Simulation summary

Within GFN1-xTB (tight binding), RuW7 (space group Im-3m) (+0.8% uniaxial strain along [111]) is found to have a volume of 17 Å³/atom.
Within HSE06@PBE, α-KHF2 is found to have a calculated direct gap Eg,dir of 9.108 eV.
Within r²SCAN, Ag3VO4 (space group #2) is found to have a lattice parameter a of 4.987 Å, a b-axis lattice constant of 5.619 Å, a unit-cell parameter c of 9.560 Å, a density of 6.298 g/cm³, an average distance from each atom to its closest neighbor of 1.915 Å and a minimum distance from Ag to its nearest neighbors of 2.155 Å.
Within WC, Hf2Si2PI (space group #99) (+2% uniaxial strain along [001]) (remark: doubtful) is found to have a density of electronic states g(E) within roughly 0.2 eV on either side of the Fermi level of 0.203 states/eV per atom.
Within r2SCAN+D4, a two-dimensional crystal of GaS (-1.2% biaxial strain in its plane) is found to have an EA of 3.4 eV.
Within PBEsol, glaserite-type K3NaCr2O8 is found to have a lattice parameter a of 5.823 Å, a unit-cell parameter c of 7.485 Å, a density of 2.813 g/cm³ and an average distance from each atom to its closest neighbor of 1.915 Å. Experiment gives it a = 5.858, c = 7.523 Å and a density of 2.767 g/cm³ (hexagonal).
Within r²SCAN, Li4Fe3NiO8 (space group #166) (remark: doubtful) is found to have a volume of 9 Å³/atom.
Within r²SCAN, a two-dimensional crystal of ordered ZrS1.5Se0.5 is found to have a calculated energy gap of 1.2 eV.
Within r²SCAN, VWS2Se2 (space group #187) (on the lattice of TaWS2Se2) is found to have a density of electronic states g(E) within roughly 0.2 eV on either side of the Fermi level of 0.198 states/eV per atom, a spin polarisation of the electronic states near the Fermi level of 18.49 % and a largest local spin magnetic moment μ_spin of 1.148 Bohr magnetons.
Within PET-OMat-S (machine-learned potential), stannite-type Cu2CdSnSe4 is found to have a volume of 25 Å³/atom. In the lab, it shows a volume of 24.26 Å³/atom (diffraction).
Within MACE-MPA-0+D3(BJ) (machine-learned potential), cubic perovskite PbTiO3 is found to have a lowest zone-center optical phonon frequency (negative if imaginary) of -155.0 1/cm.
MnPSe3 (space group C2/m) was studied in rev-vdW-DF2, where its reciprocal of the direction-averaged inverse hole effective mass equals 0.647 mₑ and its largest local spin magnetic moment μ_spin equals 4.120 Bohr magnetons. Experimentally, MnPSe3 (R-3) has an ordered moment of 4.67 μB (for Mn, give or take 0.15, at 15 K, by neutron total scattering, on a powder).